RPBE gives TaSbO5 (Pm, No. 6) (-3% isotropic strain within the (001) plane) a calculated E_g of 2.00 eV. HSE06@PBE predicts that RbAlSiO4 (P63) (on the lattice of KAlSiO4) has a calculated E_g of 6.63 eV. HSE06 gives Sr2RuSnO6 (P4/mmm) (at 5 GPa) a calculated E_g of 0.00 eV. HSE06@PBE gives Sn2Ge2SSe3 (Pm) (-1.5% biaxial strain in the (001) plane) a calculated E_g of 1.01 eV. PW91 predicts that Sr2NF (R-3m) has a calculated E_g of 1.47 eV. PBEsol+D3(BJ) predicts that BaZrTe6 (barium zirconium telluride) (Amm2, No. 38) (under biaxial strain of +3% in the (001) plane, other dimensions fixed) has a calculated E_g of 0.00 eV. PBEsol predicts that La2Ni4Zn3Ge3 (lanthanum nickel zinc germanide) (P6/mmm, No. 191) has a calculated E_g of 0.00 eV. PBEsol gives Ni3Sn3Si (nickel tin silicide) (Cm, No. 8) a calculated E_g of 0.00 eV. PBE predicts that SnGeO4 (Cmmm, No. 65) has a calculated E_g of 0.63 eV. HSE06 gives W2MoSi6 (C222) (+1% biaxial strain in the (001) plane) a calculated E_g of 0.30 eV. HSE06@PBE gives rutile-type MgF2 (+0.8% isotropic strain within the (001) plane) a calculated E_g of 9.05 eV. In experiments on unstrained MgF2 (P42/mnm), the band gap is 12.2 eV. PBE gives fluorite-type SrF2 a calculated E_g of 7.04 eV. HSE06@PBE predicts that KSrCO3F (P-6m2, No. 187) (+1% isotropic strain within the (0001) plane) has a calculated E_g of 5.80 eV. Experimentally, unstrained KSrCO3F (P-6m2) has an optical gap of 6.36 eV (single crystal, UV transmission cut-off wavelength). PBE gives NaMgF3 (Pnma) (+4.5% uniaxial strain along [100], other dimensions held) a calculated E_g of 6.71 eV. PBE gives Hf2Mo2C3 (hafnium molybdenum carbide) (R3m, No. 160) (+2% isotropic strain within the (11-20) plane) a calculated E_g of 0.00 eV. GW (G₀W₀@PBE) predicts that rock-salt NaBr (Fm-3m) has a calculated E_g of 6.75 eV. Experiment gives it a band gap of 7.1 eV. GW (G₀W₀@PBE) predicts that the Zr-Co-Bi compound ZrCoBi (F-43m, No. 216) (uniaxial strain ∥ [110]: -0.75%) has a calculated E_g of 1.18 eV. LDA predicts that Ga4TeSeS2 (P3m1) has a calculated E_g of 0.32 eV. HSE06 gives ABW-type CsAlSiO4 (sheared by +1.2% between the [010] and [001] axes) a calculated E_g of 6.44 eV. r2SCAN+SOC predicts that the Ir-Ni compound Ir11Ni (P-6m2, No. 187) (uniaxial strain ∥ [1-100]: +1.2%) has a calculated E_g of 0.00 eV. revPBE gives NaCl-type SrSe (uniaxial strain ∥ [001]: +2.4%) a calculated E_g of 2.26 eV. When unstrained SrSe (Fm-3m) is measured, the band gap is 3.81 eV (single crystal, optical spectra). PBE+D4 gives K5AuAs2 (P63/mmc) (+1.6% biaxial strain in the (10-10) plane, other dimensions held) a calculated E_g of 0.32 eV. PBE predicts that MgGeN2 (R3m, No. 160) has a calculated E_g of 0.17 eV. In experiments on MgGeN2 (Pna21), the band gap is 4.28 eV (film, optical transmittance). optB88-vdW gives VWC2 (vanadium tungsten carbide) (Pmm2, No. 25) (-4.5% isotropic strain within the (001) plane) a calculated E_g of 0.00 eV.